First-principles data

PBEsol predicts that Ta2MoAu in Fm-3m has a lowest optical phonon frequency at Γ (imaginary shown as negative) of 119.9 1/cm.
r2SCAN predicts that Mg2CdO3 in P-3m1 has a calculated E$_g$ (direct) of 2.826 eV.
r2SCAN predicts that InLu$_2$S in R$\bar{3}$m, No. 166 has a basal-plane ρλ of 16.41 10⁻¹⁶ Ω m² and a ρλ along the c-axis of 21.53 10⁻¹⁶ Ω m².
PBEsol predicts that NiTeSe in Pmn2$_1$, No. 31 has a K$_0$ of 98 GPa.
r2SCAN+SOC gives WVCN in Amm2, No. 38 a volume per atom of 9.5 Å3/atom.
PBEsol gives WTi$_4$ in I4/m, No. 87 a volume per atom of 16.3 Å3/atom.
r2SCAN+SOC gives L12 Pt3Ni in Pm-3m (+6.75% shear strain between [110] and [001]) a net spin moment of 0.39 μ_B/atom.
r2SCAN gives AlGa$_2$AsP$_4$ in Amm2, No. 38 (remark: without LO-TO splitting) a highest Γ-point phonon frequency of 455 1/cm.
PBEsol gives PdCoTi$_2$La in I4mm, No. 107 a density of states within about 0.2 eV of the Fermi energy of 0.784 states/eV per atom, a G$_H$ of 32.13 GPa, an isotropic Young's modulus in the Voigt–Reuss–Hill (VRH) scheme of 88.05 GPa, a stiffness matrix element C11 of 176.5 GPa, a stiffness matrix element C12 of 86.72 GPa and a stiffness matrix element C13 of 89.86 GPa.
rMS-RPBEl gives Ag$_2$Pt$_5$Pd in Immm, No. 71 (-0.8% uniaxial strain along [001]) a volume per atom of 15.3 Å3/atom.
MS0 predicts that SrCuGe in I41md has a ΔE$_f$ of -0.40 eV/atom.
r2SCAN predicts that MgZn4SSe4 in I-4m2 (+2% uniaxial strain along [001]) (remark: without LO-TO splitting) has a highest Γ-point phonon frequency of 348 1/cm.
r2SCAN gives FeB-type hafnium monosilicide in Pnma, No. 62 a volume per atom of 16.9 Å3/atom. Experimentally, HfSi (Pnma) has a volume of 16.97 Å³/atom (diffraction).
HSE06 gives Ru$_2$WTa$_2$ in I4mm, No. 107 (remark: doubtful: it includes the strain energy of another functional's geometry) a ΔE$_f$ of -0.18 eV/atom.
r2SCAN+D3(BJ) gives AlTe in R3m (at 4 GPa) (remark: without LO-TO splitting) a highest Γ-point phonon frequency of 471 1/cm.
WC predicts that Co$_2$ZrP$_2$ in P$\bar{3}$m1, No. 164 (remark: without LO-TO splitting) has a highest Γ-point phonon frequency of 421 1/cm.
HSE06 gives ZrKF$_5$ in Immm, No. 71 (-1.5% biaxial strain in the (001) plane) a calculated E$_g$ (direct) of 8.321 eV.
CHGNet 0.3.0+D3(BJ) (machine-learned potential) gives gamma-TaNO (-2.4% biaxial strain in the (001) plane) a volume per atom of 13.1 Å3/atom. Experimentally, unstrained TaNO (C2/m) has a volume of 13.51 Å³/atom (diffraction).
r2SCAN predicts that Sn$_2$Y$_4$N in I4/mmm, No. 139 (on the lattice of Y4Ge2N) has a room-temperature resistivity of 82.3 μΩ·cm.
optB88-vdW predicts that Sr4As2N in I4/mmm (on the lattice of Sr4Au2N) has a density of states within about 0.2 eV of the Fermi energy of 0.743 states/eV per atom.
PET-OMat-S (machine-learned potential) predicts that ordered Hf$_{0.5}$Zr$_{0.5}$N in P4/mmm, No. 123 has a G$_H$ of 131.7 GPa, an isotropic Young's modulus in the Voigt–Reuss–Hill (VRH) scheme of 335.4 GPa, a relative energy vs. the P63/mmc polymorph of 24.93 meV atom⁻¹, a Voigt-Reuss-Hill Poisson ratio ν$_{VRH}$ of 0.274, a longitudinal sound speed in the polycrystalline material of 6.374 km/s and a v$_t$ (polycrystal) of 3.559 km/s.
PBEsol predicts that ordered LiGaSe$_{1.5}$S$_{0.5}$ in C2, No. 5 has a static ε$_r$ of 8.5.
BLYP predicts that In3Al2P2As3 in Imm2 (+4.5% shear strain between [100] and [001]) has a calculated E$_g$ (direct) of 0.196 eV.
r2SCAN+rVV10+SOC gives Cu2ZrTe3 in C2/m a density of states within about 0.4 eV of the Fermi energy of 0.100 states/eV per atom.
r2SCAN gives AgTaCl6 in R-3 (+0.75% biaxial strain in the (0001) plane) a lowest optical phonon frequency at Γ (imaginary shown as negative) of 45.81 1/cm.
PET-OMAD-S (machine-learned potential) gives Bi$_2$Al$_2$Sr in P6$_3$/mmc, No. 194 a volume per atom of 31.5 Å3/atom.
r2SCAN predicts that NbCoPtSi2 in I-4m2 has a ΔE$_f$ of -0.49 eV/atom.
HISS predicts that SnScIO$_6$ in P312, No. 149 has a calculated band gap of 2.63 eV.
PET-MAD-S 1.6+D3(BJ) (machine-learned potential) predicts that GeAsSe in Pnna, No. 52 (+3% biaxial strain in the (001) plane, other dimensions held) has a lowest optical phonon frequency at Γ (imaginary shown as negative) of 20.93 1/cm.
r2SCAN predicts that ε-titanium monoxide (-2.4% biaxial strain in the (10-10) plane) (remark: without LO-TO splitting) has a highest Γ-point phonon frequency of 609 1/cm.
PBEsol gives silicon ditelluride (SiTe$_2$) in I$\bar{4}$2d, No. 122 (-0.8% uniaxial strain along [001]) (remark: without LO-TO splitting) a highest Γ-point phonon frequency of 375 1/cm.
r2SCAN gives ZnBa$_2$F$_6$ in P$\bar{3}$m1, No. 164 (+0.75% uniaxial strain along [0001]) a volume per atom of 14.5 Å3/atom.